First-principles data

[r2SCAN+rVV10] HgGa2Cl8 in C2/m: hole mass along the b-axis = 7.8 m0, hole mass m_h at 3 degrees from [101̄] = 8.1 m0, hole effective mass at 21° from the normal to the ab plane = 15 m0
[DFT (r2SCAN)] rhombohedral Ag₃BO₃ (silver orthoborate) in R3̄c: energy separation ΔE to the next valence band = 0.04 eV
[DFT (r2SCAN)] trigonal PbRe₂O₈ (lead perrhenate) in P31m: average electron effective mass = 8.00 m0
[DFT (r2SCAN)] tetragonal SrPdGe₃ in I4mm: Fermi-level DOS projected onto Sr 4d orbitals (per eV per Sr atom) = 0.20, Fermi-level DOS projected onto Pd 4d orbitals (per eV per Pd atom) = 0.22, Fermi-level DOS projected onto Ge 4s orbitals (per eV per Ge atom) = 0.052, Fermi-level DOS projected onto Ge 4p orbitals (per eV per Ge atom) = 0.35
[r2SCAN+rVV10] triclinic K₂ScHBr₆ in P1̄: Sc quadrupolar coupling constant C_Q (absolute value) = 14.7 MHz, highest Sc NQR frequency = 3.09 MHz, main component V_zz of the EFG tensor at H = 0.42 ×10²¹ V/m², H quadrupolar asymmetry parameter η_Q = 0.16, H quadrupolar coupling constant C_Q (absolute value) = 0.029 MHz, highest H NQR frequency = 0.023 MHz
[r2SCAN+rVV10] C10H7Br5O in P-1: atomic volume = 14.1 Å³/atom [lab value: volume 14.61 Å³/atom (293 K, diffraction)]
[DFT (r2SCAN)] hexagonal Ni₂NbGa in P6₃/mmc: magnetization = 0.044 T, spin polarization at the Fermi level = 35 %
[r2SCAN+rVV10] triclinic AuI₃ (gold triiodide) in P1̄: m*_DOS (electrons) = 2.2 m0, effective conduction band density of states (300 K) = 8.1e+19 cm⁻³, energy separation between the two lowest conduction bands = 0.54 eV, effective mass of holes = 0.45 m0, valence-band density-of-states effective mass = 2.2 m0, valence band effective density of states N_v at room temperature = 8.4e+19 cm⁻³
[DFT (r2SCAN)] orthorhombic LaRhSb in Pnma: real dielectric function ε_1(633 nm) = 7.1, imaginary part of the relative permittivity at 633 nm = 12
[r2SCAN+rVV10] Sc(ClO4)2(OH)·H2O in P21/c: O 2p PDOS per atom integrated over occupied states = 4.7, oxygen 2p band centre (filled states only, valence band top at zero) = -2.86 eV
[DFT (r2SCAN)] cubic Nb₄Ga₂C in Fd3̄m: lightness (L*) = 78, redness (a*) = 2, yellowness (b*) = 2, CIELAB chroma C* = 3
[hybrid DFT (HSE06)] tetragonal CsAt₂F in P4/mmm: calculated energy gap = 1.51 eV
[DFT (r2SCAN)] hexagonal Zr₅AlPb₃ in P6₃/mcm: Zr 4d PDOS per atom integrated over occupied states = 3.1, normalized first moment of the occupied Zr 4d projected density of states about E_F = -1.59 eV, Al 3p PDOS per atom integrated over occupied states = 2.2, normalized first moment of the occupied Al 3p projected density of states about E_F = -2.50 eV, Pb 6s PDOS per atom integrated over occupied states = 1.4, normalized first moment of the occupied Pb 6s projected density of states about E_F = -9.15 eV
[r2SCAN shifted to the HSE06 gap] Li3Y(BO3)2 in P21/c: refractive index n along [010] at λ = 589 nm = 1.64, principal refractive index at 589 nm (axis inclined 48° to c) = 1.67, 589 nm refractive index along an indicatrix axis inclined at 22° to a = 1.68
[DFT (r2SCAN)] Sr2GaNbO6 in C2/m: O 2p PDOS per atom integrated over occupied states = 5.0, oxygen 2p band centre (filled states only, valence band top at zero) = -2.01 eV
[DFT (r2SCAN)] tetragonal Zr₂Rh₂Sn in P4/mbm: avg. Bader charge (Zr) = 1.63 e, avg. Bader charge (Rh) = -1.45 e, avg. Bader charge (Sn) = -0.36 e
[r2SCAN shifted to the HSE06 gap] monoclinic Ba₂ZnO₃ in C2/c: refractive index in the long-wavelength limit = 1.92, high-frequency dielectric constant ε_∞ = 3.70, 589 nm refractive index = 1.96, Δn (long-wavelength limit) = 0.019, birefringence at 589 nm = 0.021, Abbe no. = 32
[DFT (r2SCAN)] LaGaIrO6 in P-31c: largest local spin moment inside an integration sphere = 1.12 Bohr magnetons
[hybrid DFT (HSE06)] trigonal KPbCrF₆ in P3̄1c: calculated minimum vertical gap between the valence and conduction bands = 5.21 eV, calculated electronic band gap E_g with SOC included = 4.77 eV
[DFT (r2SCAN)] orthorhombic MgAgAu in Imm2: C11 = 95.3 GPa, C12 = 92.1 GPa, C13 = 79.5 GPa, C22 = 98.1 GPa, C23 = 90.5 GPa, C33 = 136 GPa
[DFT (r2SCAN)] rhombohedral NaCa₃RhO₆ in R3̄c: average electron effective mass = 7.60 m0
[r2SCAN+rVV10] FrAuPuSe3 in Cmcm: m*_DOS (electrons) = 7.5 m0, effective conduction band density of states (300 K) = 5.1e+20 cm⁻³, gap to the next-higher conduction band in the same spin channel = 0.00 eV, effective mass of holes = 1.9 m0, valence-band density-of-states effective mass = 2.9 m0, valence band effective density of states N_v at room temperature = 1.2e+20 cm⁻³
[DFT (r2SCAN)] monoclinic Na₂Li₂P₂S₆ in C2/m: average electron effective mass = 0.54 m0
[r2SCAN+U] tetragonal LiGaV₄O₈ in I4̄: energy offset ΔE to the next same-spin valence band = 0.00 eV